Simulation summary

Crystal & Symmetry & Case & experiment & Theory & Calculated minimum direct band gap [eV] \\
\hline
orthorhombic Sn$_{2}$S$_{3}$Se & Pmc2$_{1}$, No. 26 & +2.4% [010] uniaxial strain & - & HSE06@PBE & 1.592 \\
h-BN & P63/mmc & +3% uniaxial strain along [1-100] & BN (hexagonal layered, P63/mmc): smallest direct gap = 6.36 eV (film, 300 K, photocurrent excitation spectroscopy) & rev-vdW-DF2 & 3.402 \\
Ge4OS3 & Pm & -2.4% uniaxial strain along [010], other dimensions held & - & LDA & 1.328 \\
cubic ZrO$_{2}$ & - & - & ZrO2 (monoclinic, P21/c): smallest direct gap = 5.3 eV (electron energy loss spectroscopy) & r2SCAN & 4.404 \\